Calculated properties

PET-OMat-S (machine-learned potential) run on Ga4AgAu [Pmn2_1] finished: average volume per atom = 18.8 Å³ per atom
GGA-PBEsol run on Mo4HfCN4 [Imm2] finished: average volume per atom = 10.4 Å³ per atom
r²SCAN run on TaVRu2 [P4/mmm], -0.75% biaxial strain in the (001) plane finished: average volume per atom = 14.5 Å³ per atom
PET-OMAD-S (machine-learned potential) run on Cu2CaO2 [I4_1/amd] finished: average volume per atom = 12.8 Å³ per atom
DFT-LDA run on Ti2LaKO6 [P4/mmm] finished: average volume per atom = 11.5 Å³ per atom
rev-vdW-DF2 run on Cu3Sn5O8 [P4mm], -2.25% biaxial strain parallel to (001) finished: average volume per atom = 16.1 Å³ per atom
GGA-PBE run on SnO2 [P3_221] finished: average volume per atom = 18.5 Å³ per atom [experiment: SnO2 (P42/mnm): volume = 11.91 Å³/atom (diffraction)]
SCAN run on rock-salt ZrN [Fm-3m] finished: average volume per atom = 12.0 Å³ per atom [experiment: volume = 11.99 Å³/atom (diffraction)]
GGA-PBEsol run on β-HGaO2 [Pmn2_1], +1% biaxial strain parallel to (001) finished: average volume per atom = 7.9 Å³ per atom [experiment: unstrained HGaO2 (Pnma): volume = 8.19 Å³/atom (diffraction)]
GGA-PBE run on WTiLi2O6 [R3], +2.4% axial strain in the [0001] direction finished: average volume per atom = 10.5 Å³ per atom
PBE+U run on Mn2TmBaO6 [Pmn2_1] finished: average volume per atom = 12.1 Å³ per atom
GGA-PBEsol run on NiCoHfSi2 [I-4m2], -1.5% biaxial strain parallel to (100) finished: average volume per atom = 12.9 Å³ per atom
RPBE run on Ga2NAs [P3m1] finished: average volume per atom = 17.9 Å³ per atom
SevenNet-l3i5+D3(BJ) (machine-learned potential) run on AlSb [F-43m], -4.5% biaxial strain in the (001) plane finished: average volume per atom = 28.3 Å³ per atom [experiment: unstrained AlSb (F-43m): volume = 28.86 Å³/atom (diffraction)]
rigid-ion Morse (force field) run on TiZrBa2O6 [P4/mmm], -0.75% biaxial strain parallel to (001) finished: average volume per atom = 13.6 Å³ per atom
r²SCAN run on BaSe [P63/mmc], at 0.5 GPa, started as P63/mmc finished: average volume per atom = 36.1 Å³ per atom [experiment: BaSe (Fm-3m) at ambient pressure: volume = 35.94 Å³/atom (diffraction)]
MACE-MPA-0+D3(BJ) (machine-learned potential) run on K2SnCl6 [P21/c] finished: average volume per atom = 27.6 Å³ per atom [experiment: K2SnCl6 (P4/mnc): volume = 27.61 Å³/atom (diffraction)]
r²SCAN run on 3R-AlCuO2, -0.8% biaxial strain parallel to (0001) finished: average volume per atom = 9.8 Å³ per atom [experiment: unstrained AlCuO2 (R-3m): volume = 10.04 Å³/atom (diffraction)]
DFT-LDA run on CsPt2Se3 [R-3m] finished: average volume per atom = 27.0 Å³ per atom
rev-vdW-DF2 run on CdGe2ZnO4 [P4mm], at 3 GPa finished: average volume per atom = 13.4 Å³ per atom
PET-OMAD-S (machine-learned potential) run on GeSiN2O [Cm], -2.4% axial strain in the [001] direction finished: average volume per atom = 12.6 Å³ per atom
MACE-MPA-0 (machine-learned potential) run on SiC [P6_3mc] finished: average volume per atom = 10.6 Å³ per atom [experiment: SiC (51-layer polytype, R3m): volume = 10.34 Å³/atom (diffraction)]
r²SCAN+D4 run on BiAl4As2Sb [R3m] finished: average volume per atom = 26.4 Å³ per atom
CHGNet 0.3.0 (machine-learned potential) run on PdCoFe2 [P4/mmm], -1.5% biaxial strain parallel to (001) finished: average volume per atom = 12.5 Å³ per atom
AM05 run on Mg2SnGeO6 [R3] finished: average volume per atom = 10.8 Å³ per atom
r²SCAN run on Cu2CdWO4 [I4mm] finished: average volume per atom = 15.9 Å³ per atom
GGA-PBE run on MnP-type PtGe finished: average volume per atom = 17.0 Å³ per atom [experiment: volume = 16.08 Å³/atom (diffraction)]
PET-MAD-S 1.6 (machine-learned potential) run on MgCdS2 [P3m1] finished: average volume per atom = 24.0 Å³ per atom
SevenNet-0+D3(BJ) (machine-learned potential) run on beta-Ga2O3 finished: average volume per atom = 10.8 Å³ per atom [experiment: volume = 10.44 Å³/atom (273 K, diffraction)]
GGA-PBEsol run on AlNi2Nb8Si [P422] finished: average volume per atom = 15.8 Å³ per atom
rigid-ion Morse (force field) run on Sn2ZnMgO6 [R3], at 6 GPa finished: average volume per atom = 10.9 Å³ per atom
PET-OMat-S (machine-learned potential) run on AgTlSTe [P1] finished: average volume per atom = 31.1 Å³ per atom